formula & space group & case & method & remark & result & expt. \\
\hline
Co2Ni3Cu & P-3m1 & - & r2SCAN+rVV10 & doubtful: it includes the strain energy of another functional's geometry & formation energy 0.0 eV per atom & - \\
ordered In2S1.5SeTe0.5 & Cm & As_Se (site 1 of 2), 1 out of 6 & r²SCAN & - & density of states within about 0.4 eV of the Fermi level 0.256 states/eV per atom & - \\
LiSn3BiTe5 & - & (11-20)-oriented film, thickness t ≈ 9 Å (ordered-cell indices), Ge substitution at the outermost Sn sites & HSE06 & - & electron affinity 3.9 eV & - \\
Sc5Rh2Au & Fmmm & neutral V_Au, 32-atom host supercell, chemical potentials taken from the elemental phases & r²SCAN & - & formation energy 2.9 eV & - \\
PdAuIn & R-3m & - & r2SCAN+SOC & doubtful: it includes the strain energy of another functional's geometry & formation energy -0.3 eV per atom & - \\
Au6AgIn2 & P4_2/mnm & (100)-oriented surface, 8.9 Å thick film & PET-OMAD-S (machine-learned potential) & - & surface energy 1.0 J/m² & - \\
ordered Mg2PtIn0.5Al0.5 & P-6m2 & Sn_In, 1 out of 4 & HSE06 & doubtful: it includes the strain energy of another functional's geometry & substitution energy -0.3 eV & - \\
Ca2RhAu3Ga4 & P-4m2 & neutral Rh_Au (4-fold site), 30-atom host supercell, chemical potentials taken from the elemental phases & PBEsol & - & formation energy -0.6 eV & - \\
M'-YTaO4 & P2/c & Sc_Y, 1 out of 4 & HISS & - & computed widest gap near the Fermi level 6.799 eV; computed gap between filled and empty levels 6.799 eV & YTaO4 (P2/c): optical gap 5.1 eV (at an unstated temperature, from absorption and luminescence, on a powder) \\
Cr3Si-type Nb3Si & - & Cd_Si, 1 out of 8 & r2SCAN+D3(BJ)-ATM & - & substitution energy 2.4 eV & - \\
BaMg6Sn2 & P4/mmm & Li substituting for Mg (14-fold site), 1 in 24 & SevenNet-l3i5 (machine-learned potential) & - & substitution energy -0.2 eV & - \\
MgSc2CSn & P2/m & Ca_Mg, 1 out of 6 & r²SCAN & - & lattice constant a 4.459 Å; lattice constant b 4.551 Å; lattice constant c 4.550 Å; mean distance from the doped site to its 2 nearest neighbours 2.360 Å; change in volume per atom 2.140 % & - \\
BaIrF6 & R-3m & K_Ba, 1 out of 8 & PBEsol & - & density of states within about 0.4 eV of the Fermi level 0.615 states/eV per atom; spin polarisation near the Fermi level -65.30 %; net spin moment of the cell 9 μB; largest spin moment on one atom 0.650 μB & - \\
epsilon-Fe5Al8 & - & Ge_Al (11-fold site), 1 out of 16 & HSEsol & - & density of states within about 0.4 eV of the Fermi level 0.302 states/eV per atom; spin polarisation near the Fermi level -13.80 %; net spin moment of the cell 20.64 μB; largest spin moment on one atom 2.776 μB & - \\
YPd5Sn & P4/mmm & neutral Y-on-Sn antisite, 28-atom cell & r²SCAN & - & mean outward shift of the defect site's first shell of neighbours 0.071 Å; largest shift of a host atom 0.075 Å & - \\
ZrNbCAs & P-3m1 & (11-20)-oriented surface, 6.7 Å thick film & optB88-vdW & doubtful: it includes the strain energy of another functional's geometry & surface energy 2.3 J/m² & - \\
In2SSeTe & Cm & 2D slab, 1L & rVV10 & doubtful & work function 5.1 eV & - \\
Ta11Nb & Cmmm & (010)-oriented surface, 7.0 Å thick film & HSE06 & doubtful: it includes the strain energy of another functional's geometry & surface energy 2.7 J/m² & - \\
La2Pd4AuSb3 & C222 & Cu_Pd (site 2 of 3), 1 out of 12 & PBEsol & - & density of states within about 0.4 eV of the Fermi level 0.447 states/eV per atom & - \\
Co2TlSe2 & I4/mmm & - & r²SCAN & doubtful: it relaxed to a cell whose proportions differ from the given one's by over 8% & magnetic moment 1.0 μB per atom & - \\
HgZn2SSe2 & Imm2 & Br substituting for Se (next to 4 Zn), 1 in 10 & HSE06 & - & computed widest gap near the Fermi level 1.279 eV; computed gap between filled and empty levels 0.000 eV & - \\
MgNbZn2 & P4/mmm & (110)-oriented surface, 8.3 Å thick film & PBEsol & - & work function 4.0 eV & - \\
Sc3Pt2Ga3 & P-62m & (10-10)-oriented surface, 6.1 Å thick film & r²SCAN & - & surface energy 1.7 J/m² & - \\
orthorhombic LaGaO3 & Pnma & - & SevenNet-l3i5 (machine-learned potential) & - & volume 12 Å³ per atom & volume 11.74 Å³/atom (diffraction) \\